## rock-salt LaSb [Fm-3m]
DFT (PBE) results
volume: 35.1 Å³ per atom
expt.: volume = 34.35 Å³/atom (diffraction)